Calculated properties

We ran vdW-DF3-opt2 on LiBaB9O15 (space group No. 167) and found that its computed minimum direct energy gap is 5.41 eV.
When KAsSe2 (space group Cc) is calculated with PBE0, the cell length a is 7.871 Å, the lattice parameter b is 11.170 Å, the c is 12.725 Å and the β angle is 106.82 deg.
We ran optB86b-vdW on GdB6 (space group No. 221) and found that its ΔHf is -0.5 eV/atom.
We ran vdW-DF-cx on chalcopyrite ZnGeAs2 and found that its volume is 22 Å³ per atom. Measurements on it find a volume of 22.40 Å³/atom (diffraction).